At the DFT (LDA) level, Al2AsSb [R3m] shows an electron band mass of 0.10 m_0.

At the DFT-PBEsol level, CTiO₄ [F4̄3m] shows a Voigt–Reuss–Hill shear modulus of 34.60 GPa, a VRH Young's modulus of 95.85 GPa, a C11 of 169.1 GPa, a C12 of 124.2 GPa and a C44 of 46.30 GPa.

According to GFN1-xTB (tight binding), GaB₃P₄ [P4̄3m] (ordered variant in P4̄3m) has a V/N of 14.6 Å3/atom.

According to SevenNet-l3i5+D3(BJ) (machine-learned potential), RbLiMgF₄ [P4/mmm] (at 4 GPa) has a V/N of 13.9 Å3/atom.

According to DFT-HSE06, SnS [P4/nmm] has a calculated direct band gap of 0.783 eV. Experimentally, SnS (orthorhombic, Pnma) has a smallest direct gap of 1.3 eV (bulk).

At the rev-vdW-DF2 level, ReTe₂ [P6₃/mmc] shows a V/N of 26.1 Å3/atom.

According to DFT-PBEsol, rutile MgF₂ (ε_biax = -0.5% in the (001) plane) has a lattice strain Δd/d0 of the (001) planes of 0.326 %.

According to MACE-MPA-0+D3(BJ) (machine-learned potential), rock-salt CsCl [Fm3̄m] has a V/N of 42.0 Å3/atom. As measured, CsCl (Fm-3m) has a volume of 43.24 Å³/atom (diffraction).

At the GLLB-SC level, rhombohedral Al₄C₃ (ε_biax = +1.6% in the (0001) plane) shows a calculated band gap Eg of 2.70 eV. Measurements on unstrained Al4C3 (R-3m) find a band gap of 2.3 eV (single crystal, optical absorption).

At the PW91 level, SiGe [I-4m2] shows a V/N of 22.1 Å3/atom.

At the DFT-PBEsol level, NaYPd₁₀ [P6/mmm] shows a unit cell dimension a of 5.212 angstrom, a unit cell dimension c of 8.785 angstrom, a D_calc of 9.451 g/cm3 and a mean NN distance of 2.692 angstrom.

At the DFT-PBE level, HfTi2IrSi4 [Pm] (-1.2% biaxial strain in the (001) plane) shows a calculated band gap Eg of 0.00 eV.

At the DFT (LDA) level, Ru₂Cu₃Al₃ [P6̄m2] shows a density of electronic states g(E) within roughly 0.2 eV on either side of the Fermi level of 0.429 states/eV per atom.

According to PW91, rock-salt NaBr [Fm-3m] (+4.5% biaxial strain in the (001) plane) has a V/N of 29.2 Å3/atom. In experiments on unstrained NaBr (Fm-3m), the volume is 26.65 Å³/atom (305 K, diffraction).

At the DFT-r2SCAN level, TaNbV2O10 [Pm] shows a unit cell dimension a of 3.974 angstrom, a lattice parameter b of 3.713 angstrom, a unit cell dimension c of 12.35 angstrom, a D_calc of 4.883 g/cm3, a mean NN distance of 1.768 angstrom and a conventional unit cell angle β of 90.02 deg.

According to SevenNet-0 (machine-learned potential), Ru₉Rh [P6̄m2] (ε_biax = -1% in the (0001) plane) has a strain energy of 1.540 meV atom⁻¹ and an average in-plane stress (tensile positive) of -1.698 GPa.

At the DFT-PBE level, LiMg₂Ag [Fm3̄m] (uniaxially strained by +0.75% along [111]) shows a density of electronic states g(E) within roughly 0.2 eV on either side of the Fermi level of 0.345 states/eV per atom, a mean Fermi speed of 10.32 10⁵ m/s, a strain energy of 0.254 meV atom⁻¹ and a uniaxial tensile stress (negative in compression) of 0.677 GPa.

According to rev-vdW-DF2, Nb₅MoN₆ [Amm2] (uniaxially strained by -2% along [010]) has a calculated band gap Eg of 0.00 eV.

According to Stillinger-Weber (force field), Cd₆SSe₄Te [P3m1] has an incompressibility of 52 GPa.

At the MACE-MPA-0 (machine-learned potential) level, Ni3Sn2Bi2 [Cm] shows an incompressibility of 79 GPa.

According to DFT-PBE, Fe₄Co [Fmmm] has a unit cell dimension a of 2.839 angstrom, a lattice parameter b of 4.019 angstrom, a unit cell dimension c of 20.12 angstrom, a D_calc of 8.166 g/cm3, a mean NN distance of 2.454 angstrom and a minimum distance from Co to its nearest neighbors of 2.449 angstrom.

According to rev-vdW-DF2, ordered W₀.₅Mo₀.₅Se₀.₇₅Te₁.₂₅ [P3m1] (uniaxially strained by -1% along [0001]) has a strain energy of 0.461 meV atom⁻¹ and a uniaxial tensile stress (negative in compression) of -0.530 GPa.

According to DFT (LDA), ilmenite-type NaNbO₃ [R3̄] (remark: doubtful) has an orientationally averaged effective hole mass (harmonic average) of 2.595 m_0.

At the PET-OMat-S (machine-learned potential) level, LiGeTaO₅ [C2/c] (uniaxially strained by +2.4% along [010]) shows a V/N of 13.1 Å3/atom. In experiments on unstrained LiGeTaO5 (C2/c), the volume is 12.59 Å³/atom (diffraction).